When 3C-carborundum (+1.5% uniaxial strain along [111]) is calculated with vdW-DF-cx, the average volume per atom is 11 Å3/atom. Experiment gives unstrained SiC (F-43m) a volume of 10.35 Å³/atom (diffraction).
When α-titanium (#194) is calculated with DFT-r2SCAN, the average volume per atom is 17 Å3/atom. When it is measured, the volume is 17.66 Å³/atom (diffraction).